DFT results

Crystal  Symmetry  Case  observed  Method  Remark  Result
Y2Cl3  C2/m  +1.2% biaxial strain in the (001) plane  -  AM05  doubtful  hole eff. mass (directional harmonic avg.) 3.461 m_0
CdMnSeTe  P3m1, no. 156  -  -  MACE-MPA-0 (machine-learned potential)  -  enthalpy of formation -0.41 eV/atom
Th₂Cu  I4/mcm, no. 140  -  volume = 26.00 Å³/atom (diffraction)  SevenNet-0 (machine-learned potential)  -  V/N 25.6 Å³/atom
wurtzite BP  P63mc  +3% uniaxial strain along [11-20]  -  LDA  -  elastic strain energy 12.37 meV atom⁻¹; uniaxial stress (+ tensile, − compressive) 11.53 GPa
Sn2ZrTiO6  P4/mmm  -  -  SevenNet-l3i5 (machine-learned potential)  -  single-crystal elastic constant C44 58.73 GPa
ZrSi₃C₄  P3m1, no. 156  -  -  PBE0@PBE  -  computed electronic band gap 1.71 eV
GaAlAs₂  Cm, no. 8  -1.6% axial strain in the [100] direction  -  TPSS  doubtful  CBM effective mass 0.09 m_0
Pb2HfSnO6  Fm-3m  -  -  SevenNet-l3i5 (machine-learned potential)  -  V/N 14.2 Å³/atom
NbCo  Pm-3m, no. 221  -  -  LDA (VWN)  -  magnetic moment per atom 0.00 μB per atom
Li3PS2Se2  Fmm2  -  -  PBE0@PBE  doubtful: the cell's symmetry or starting geometry may have kept it from a lower structure  computed electronic band gap 3.52 eV
WSeTe  P-3m1, no. 164  -  -  r2SCAN+D3(BJ)  -  length of lattice vector a 3.414 Å; unit-cell parameter c 13.62 Å; crystal density 9.430 g/cm³; mean nearest-neighbour distance 2.601 Å
AuCoPtSn  F-43m, no. 216  -  -  PBE  -  electronic DOS in a window of about ±0.2 eV centered on the Fermi energy 0.977 states/eV per atom; average vF 3.393 10⁵ m/s; electron spin polarization in an energy window around EF -59.96 %; largest local magnetic moment (spin contribution) 1.662 μ_B
CoPtNi₂Si₄  Pm, no. 6  -2% axial strain in the [001] direction  -  PBEsol  -  V/N 12.4 Å³/atom
ScGaAl₂O₆  R3, no. 146  +1.5% [0001] uniaxial strain, lateral dimensions fixed  -  PBEsol  -  mean nearest-neighbour distance 1.907 Å; minimum first-shell distance around Ga 1.955 Å; distance from gallium to the furthest atom in its first coordination sphere 2.081 Å
Sn₂CSi  P3m1, no. 156  -  -  PW91+SOC  doubtful: it includes the strain energy of another functional's geometry  enthalpy of formation 0.69 eV/atom
La₂BiFeO₆  R-3, no. 148  -  -  MACE-MPA-0 (machine-learned potential)  -  V/N 14.9 Å³/atom
MgO  Fm-3m  +3% biaxial strain in the (001) plane  unstrained MgO (Fm-3m): band gap = 7.8 eV  GW (G₀W₀@PBE)  -  computed min. direct gap 6.650 eV
CdMn₃Se₄  P-3m1, no. 164  under 1.5 GPa  -  PBEsol  -  largest local magnetic moment (spin contribution) 4.365 μ_B
Co₂HfWO₈  Amm2, no. 38  -  -  PBEsol  not the ground state  largest local magnetic moment (spin contribution) 2.871 μ_B
Co₂ZrSnH₆  Amm2, no. 38  in the ferromagnetic phase  -  LDA  -  electronic DOS in a window of about ±0.2 eV centered on the Fermi energy 0.488 states/eV per atom
MoSTe  -  2D form  -  PBEsol  doubtful  E_vac − E_VBM 5.91 eV
MgPbTi₂O₆  I4mm, no. 107  -  -  PBE  -  hole eff. mass (directional harmonic avg.) 0.848 m_0
CoNi7Si3Ge  Pm  -  -  PBEsol  -  minimum first-shell distance around Co 2.269 Å; distance from cobalt to the furthest atom in its first coordination sphere 2.695 Å
rutile (titanium dioxide)  -  -1.5% (100) biaxial strain  -  r2SCAN  -  elastic strain energy 4.957 meV atom⁻¹; mean biaxial stress (tension positive) -5.070 GPa
BaPbHf₂O₆  P4/mmm, no. 123  -  -  HSE06@PBE  -  computed electronic band gap 4.89 eV
FeCoB₂  P2₁/m, no. 11  +3% axial strain in the [001] direction  -  PBE  -  magnetic moment per atom 0.28 μB per atom
TiTaCSi  R3m  -  -  LAK  -  electronic DOS in a window of about ±0.2 eV centered on the Fermi energy 0.537 states/eV per atom; average vF 4.828 10⁵ m/s
SnPbSSe  -  2D form, under an in-plane biaxial strain of -0.75%  -  LDA  doubtful  E_vac − E_VBM 4.76 eV
stannite-type CuZn₂GaS₄  -  +2% axial strain in the [001] direction  -  PBEsol  -  minimum optical phonon frequency ω_min at the Γ point (imaginary modes negative) 87.23 cm^-1
Cd₃SeTe₂  Cm, no. 8  +0.5% axial strain in the [001] direction  -  PBE  -  CBM effective mass 0.06 m_0
Al3AsSb2  Imm2  -  -  PET-MAD-S 1.6 (machine-learned potential)  -  θD from elastic constants 307.1 K
Ti2MoRu3Si3  Amm2  -  -  r2SCAN  -  electronic DOS in a window of about ±0.2 eV centered on the Fermi energy 0.699 states/eV per atom